Computed values

compound	space group	case	functional	remark	result	measured
AgCuSn2	No. 187	-	GGA-PBE	-	cell volume per atom 21.5 Å3/atom	-
CuIn5Se8	No. 111	-	PET-MAD-S 1.6 (machine-learned potential)	-	ΔEf -0.66 eV atom⁻¹	-
La2ScAlO6	No. 12	-	GGA-PBEsol	-	hole effective mass (harmonic mean over directions) 1.422 m0	-
PdPt3	No. 166	-	EAM (force field)	-	arithmetic mean of the Voigt and Reuss shear moduli 63.44 GPa; Hill-averaged Young's modulus 176.6 GPa; c11 373.8 GPa; c12 233.7 GPa; c13 218.5 GPa; c33 366.9 GPa	-
Sr2TlAsI2	No. 187	(0001) plane strained biaxially by +2.25%	r²SCAN	-	cell volume per atom 39.6 Å3/atom	-
CuMnSeTe	No. 42	-	rev-vdW-DF2	not the ground state	net magnetic moment μ 0.01 μ_B/atom	-
InScO3	P3m1	-	PBE+D3(BJ)	doubtful	hole effective mass (harmonic mean over directions) 1.847 m0	-
α-GeTe	R3m	+0.8% biaxial strain in the (0001) plane	GGA-PBE	-	lowest optical-branch frequency at the BZ center (negative for an imaginary mode) 82.46 cm^-1	-
ZrTa2MoSi8	No. 21	-	r²SCAN	doubtful: it includes the strain energy of another functional's geometry	ΔEf -0.40 eV atom⁻¹	-
Ti8CN7	No. 65	-	PET-OMat-S (machine-learned potential)	-	cell volume per atom 9.7 Å3/atom	-
SbSBr	Pnma	-	PET-MAD-S 1.6+D3(BJ) (machine-learned potential)	-	cell volume per atom 26.9 Å3/atom	volume 26.75 Å³/atom (diffraction)
ordered Hf0.25Ti0.75O2	No. 8	(010) plane strained biaxially by +1.2%	GGA-PBEsol	-	length of lattice vector a 12.58 Å; lattice parameter b 3.762 Å; unit cell dimension c 6.713 Å; ρ 4.922 g/cm³; mean distance to the closest neighbouring atom 1.879 Å; minimum first-shell distance around Hf 1.978 Å	-